Computed values

Crystal	Symmetry	System	Method	Calculated band gap [eV]	experiment
cubic perovskite CaSnO3	Pm-3m	-	GW (G₀W₀@PBE)	3.46	CaSnO3 (Pnma): optical gap = 4.44 eV (at an unstated temperature)
Ta3W2C5	R-3m	-1.5% biaxial strain in the (0001) plane	DFT (r2SCAN)	0.00	-
Zn₂SSe	Pmn2₁, orthorhombic	+1.6% biaxial strain in the (010) plane	vdW-DF-cx	1.57	-
epsilon-TiH₂	-	+1.6% biaxial strain in the (001) plane	DFT (PBEsol)	0.00	unstrained TiH2 (phase not stated): band gap = 0 eV (a metal, no gap)
O3-LiCoO₂	-	-1.5% biaxial strain in the (11-20) plane	GW (G₀W₀@PBE)	2.03	-
ScInN₂	P4/mmm, tetragonal	-	PBE0	2.09	-
TaNbP₂	Imm2, orthorhombic	+3% biaxial strain in the (001) plane	DFT (r2SCAN)	0.00	-
HfZrO₄	P2₁/c, monoclinic	-	DFT (r2SCAN)	4.18	-
BaBiO₂Cl	Cmcm, orthorhombic	+2% biaxial strain in the (001) plane, other dimensions held	HSEsol	4.37	unstrained BaBiO2Cl (Cmcm): band gap = 3.71 eV (powder, UV-vis diffuse reflectance)
Mg₃Zn₅O₈	Amm2, orthorhombic	-	HSE06@PBE	3.36	-
CdMn3Se4	P3m1	+1.6% biaxial strain in the (0001) plane	PBE0	2.29	-
MgInAlO4	R3m	-	PBE0	4.78	-